AgBO2 (C2/m)
functional: MVS
theoretical band gap: 2.3 eV

L12 TaIr3
functional: r2SCAN+rVV10
volume: 15 Å³ per atom
lab value: volume 14.70 Å³/atom (diffraction)

KLiHgS2 (I-4m2)
functional: PBEsol
theoretical smallest direct gap: 0.968 eV

ZrRhNiGa (F-43m)
functional: r2SCAN+rVV10
density of states within about 0.2 eV of the Fermi level: 0.716 states/eV per atom
mean Fermi velocity: 3.682 10⁵ m/s

Al3BN4 (P-43m)
functional: rev-vdW-DF2
volume: 9 Å³ per atom

bismuth oxytelluride (I4/mmm)
functional: r2SCAN
formation energy: -1.0 eV per atom

LaCo2B2 (I4/mmm), at p = 12 GPa
functional: HSE06
density of states within about 0.2 eV of the Fermi level: 0.268 states/eV per atom

stannite copper zinc germanium selenide, +3.6% shear deformation between [001] and [100]
functional: PBEsol
lowest optical phonon at the zone centre (negative if imaginary): 58.71 cm⁻¹